DFT results

Within GW (G0W0@PBEsol), tetragonal CdHgZn2Te4 (I-4, no. 82) is found to have a theoretical bandgap of 1.2 eV. rhombohedral In5Ga2P5As2 (R3m, no. 160) was studied in RS-DDH, where its theoretical bandgap equals 0.7 eV. trigonal GaAlAsN (P3m1, no. 156) was studied in DFT (LDA), where its theoretical bandgap equals 0.0 eV. Within DFT (PBEsol), monoclinic RbTlCuAuI4 (C2, no. 5) is found to have a theoretical bandgap of 2.2 eV. Within hybrid DFT (HSE06), tetragonal TaPt (P4/nmm, no. 129) is found to have a theoretical bandgap of 0.0 eV. Measurements on TaPt (phase not stated) find a band gap of 0 eV (a metal, no gap). monoclinic Be2Zn4S2TeSe3 (C2, no. 5) was studied in revPBE0, where its theoretical bandgap equals 3.5 eV. HfGeSe4 (I41/a) was studied in DFT (r2SCAN), where its theoretical bandgap equals 0.0 eV. orthorhombic NbW (Imma, no. 74) was studied in r2SCAN+rVV10, where its theoretical bandgap equals 0.0 eV. Within hybrid DFT (HSE06), tetragonal ZrTiPd2Si2 (P-4m2, no. 115) is found to have a theoretical bandgap of 1.1 eV. tetragonal Fe6PbSi (P4/mmm, no. 123) was studied in DFT (LDA), where its theoretical bandgap equals 0.0 eV. TiPdB (P-3m1) was studied in HISS, where its theoretical bandgap equals 0.0 eV. tetragonal BaCu2O2 (I4_1/amd, no. 141) was studied in hybrid DFT (HSE06), where its theoretical bandgap equals 2.6 eV. Within hybrid DFT (HSE06), orthorhombic ZrNbCN (Pmma, no. 51) is found to have a theoretical bandgap of 0.0 eV. AgAuAl2O4 (P-6m2) (at 5 GPa) was studied in PBEsol+D3(BJ), where its theoretical bandgap equals 0.6 eV. ZrSSe (R-3m) was studied in HSE06+D3(BJ), where its theoretical bandgap equals 1.0 eV. Experiment gives ZrSSe (alloy, P-3m1) a band gap of 1.32 eV (optical absorption). Within DFT (r2SCAN), trigonal Ca3SeTe2 (P-3m1, no. 164) is found to have a theoretical bandgap of 1.9 eV.